crystal & space group & functional & volume per atom [Å³ per atom] & expt. \\
\hline
LaRh2Be2 & No. 139 & r²SCAN+rVV10 & 15.7 & - \\
formic acid (CH2O2) & - & r²SCAN+rVV10 & 9.1 & - \\
AlCl3 & C2/m & r²SCAN+rVV10 & 22.1 & volume 22.09 Å³/atom (diffraction) \\
Rb2CuSbSe4 & No. 11 & r2SCAN & 34.8 & - \\
Pd6CuZn2Tl & No. 129 & r2SCAN & 14.8 & - \\
Cs3HgCl5 & No. 140 & r²SCAN+rVV10 & 34.5 & - \\
Mg3GaBN4 & No. 10 & PBE & 12.4 & - \\
elpasolite Rb2NaFeF6 & - & r2SCAN & 15.0 & volume 15.15 Å³/atom (293 K, diffraction) \\
As2O3 & No. 43 & r²SCAN+rVV10 & 16.3 & As2O3 (P21/c): volume 15.41 Å³/atom (diffraction) \\
Li2(HF)2(HF2)2·H2O & C2 & r²SCAN+rVV10 & 10.0 & - \\
SrMnF4 & No. 36 & PBE & 15.3 & - \\
MnV2O6 & No. 122 & r²SCAN+U & 23.3 & MnV2O6 (C2/m): volume 11.39 Å³/atom (diffraction) \\
Li4Mn3CrO8 & C2/m & r²SCAN+U & 9.1 & - \\
LuSBr & No. 59 & r²SCAN+rVV10 & 27.5 & - \\
CoMn2F6 & No. 12 & PBE+U & 14.1 & - \\
Cs2NaCrBr6 & Fm-3m & PBE & 33.7 & - \\